DFT results

V$_{2}$MnTeO$_{7}$ [P-1, triclinic]; DFT-r2SCAN; volume 13 Å³ per atom [lab value: volume = 13.02 Å³/atom (295 K, diffraction)]
ordered Hf$_{0.75}$Zr$_{0.25}$N [Pm-3m, cubic]; G0W0 from r2SCAN; lifetime of electrons at 2 eV by G0W0 7.4 fs; inelastic mean free path of electrons at 2 eV by G0W0 6.7 nm; inelastic mean free path of electrons at 5 eV by G0W0 1.2 nm; lifetime of holes at 2 eV by G0W0 6.8 fs; inelastic mean free path of holes at 2 eV by G0W0 6.78 nm
In$_{2}$Sc$_{4}$O$_{9}$ [P-3c1, trigonal]; r2SCAN+rVV10; density 5.12 g/cm³; energy above competing phases 42 meV/atom; cohesive energy 6.39 eV/atom
ZnCo$_{2}$Lu$_{2}$ [Cmmm, orthorhombic]; r2SCAN+DMFT at 600 K with a fixed double counting (remark: with mostly assumed scattering); paramagnet's electronic thermal conductivity at 600 K by DMFT 26.8 W/(m K)
Al$_{4}$CoFe [P4/mmm, tetragonal]; DFT-r2SCAN; calculated band gap 0.0 eV
W$_{2}$Y$_{2}$O$_{7}$ [I4$_{1}$/a, tetragonal]; r2SCAN+U; energy of formation -2.9 eV per atom
Ga$_{4}$GeSb$_{2}$Te [I-42m, tetragonal]; DFT-HSE06; calculated band gap 0.8 eV
IrCo$_{3}$ [Pm-3m, cubic]; r2SCAN+DMFT at 600 K with a fixed double counting; resistivity's change with a tenth of the assumed scattering rate 61 %
HgSb2 [I4122]; r2SCAN+rVV10; volume 32 Å³ per atom
Au$_{3}$Ta [Pm-3m, cubic]; DFT-r2SCAN; largest atomic moment 1.08 μB; magnetisation 0.00 T; size of the spin polarisation at Fermi level 0.00 %; lead of parallel spins over the best other order -31 meV per magnetic atom
rhodium dioxide [P4$_{2}$/mnm, tetragonal]; Meep, on r2SCAN; wire-grid extinction ratio at 365 nm 16.6 dB; wire-grid transmittance at 365 nm 68 %
ordered Hg$_{0.25}$Cd$_{0.75}$Te [P-43m, cubic]; DFT-r2SCAN; electronic permittivity by r2SCAN 8.77